We ran r²SCAN+U on Co2O(AsO4) (C2/c, #15) (remark: the magnetic order is undecided) and found that its largest atomic moment is 2.64 μB, its magnetisation is 0.26 T, its size of the spin polarisation at Fermi level is 100 % and its lead of parallel spins over the best other order is -1.6 meV per magnetic atom.
We ran r²SCAN+U fit to orders on chromium molybdenum oxide (CrMoO4) (Cmmm, #65) (transition: Curie) and found that its spin-wave stiffness by the fit to orders is 136 meV Å².
When Ni3Ga7 intermetallic (Im-3m, #229) is calculated with r²SCAN, the magnetic moment is 0.00 μB per atom.
When CuB4S2 (F23, #196) is calculated with r²SCANh, the formation energy is -0.40 eV per atom.
We ran r²SCAN on NaSn4(PO4)3 (R3c, #161) and found that its volume is 16.4 Å³ per atom. In experiments on NaSn4(PO4)3 (R3c), the volume is 16.06 Å³/atom (293 K, diffraction).
We ran r²SCAN on ruthenium rhodium boride (RuRh6B3) (P63mc, #186) (non-spin-polarized) and found that its volume is 11.6 Å³ per atom.
We ran r²SCAN+U on manganese iron gallium oxide (MnFeGaO4) (Imma, #74) and found that its shear modulus is 66 GPa and its Young's modulus is 177 GPa.
We ran r²SCAN+rVV10 on Cr4As2O9 (P321, #150) and found that its shear modulus is 36 GPa and its Young's modulus is 89 GPa.